With WC, we obtain for Ga3AlN3P (R3m) (remark: doubtful: the gap is so narrow that the bands may be inverted) a hole mass (harmonic mean over directions) of 0.349 m_e.
With PBEsol, we obtain for the strontium silver gallium germanide SrAg₂GaGe (Imm2) a formation energy of -0.34 eV per atom.
Calculations on the Sr-Ca-Ga compound SrCa₂Ga (P4/mmm) with LDA (remark: doubtful) yield a mean Fermi velocity of 3.236 10⁵ m/s.
With r2SCANh, we obtain for CaLa2TiO6 (R-3) a theoretical smallest direct gap of 4.734 eV.
Calculations on AlSr₂AsO₆ (Fm3̄m) with PBEsol yield a static dielectric constant of 18.4.
Calculations on Cd₃MgTe₃Se (Pm) with MS1 yield an electron effective mass of 0.11 electron masses.
With MACE-MPA-0 (machine-learned potential), we obtain for the silver magnesium bismuth oxide Ag₃Mg₂BiO₆ (C2/m) a bulk modulus of 86 GPa.
With PBEsol, we obtain for Pd₂Ti₂GeSi (R3m) (remark: doubtful) a static dielectric constant of 25.9.
Calculations on KZn2BO3Cl2 (R32) (+0.75% biaxial strain in the (0001) plane) with SevenNet-l3i5 (machine-learned potential) yield a lowest optical phonon at the zone centre (negative if imaginary) of 41.38 cm⁻¹.
Calculations on Sn7C (Pmm2) (-0.75% uniaxial strain along [001]) with SevenNet-l3i5 (machine-learned potential) yield a lowest optical phonon at the zone centre (negative if imaginary) of 30.13 cm⁻¹.
Calculations on AlBN₂ (P4̄m2) (+1% biaxial strain parallel to (001)) with HSE06 yield a theoretical band gap of 4.00 eV.
Calculations on CuRh3 (P4/mmm) with HSE06 yield a theoretical band gap of 0.00 eV.
Calculations on Ga₄InAgS₄Se₄ (P4̄2m) with PBEsol yield a bulk modulus of 40 GPa.
Calculations on the Hf-Au-In-Ga compound Hf₄Au₄InGa₃ (P4̄3m) with HSE06 yield a theoretical smallest direct gap of 0.745 eV.
Calculations on Ag₃PS₄ (silver thiophosphate) (Pmn2₁) (+0.5% biaxial strain parallel to (100)) with r2SCAN yield a theoretical band gap of 1.48 eV. In the lab, unstrained Ag3PS4 (Pmn21) shows an optical gap of 2.43 eV (at room temperature, by diffuse reflectance).
With PET-OMat-S (machine-learned potential), we obtain for B₅PAs₂Sb₂ (Imm2) (remark: without LO-TO splitting) a highest zone-center phonon of 715 cm⁻¹.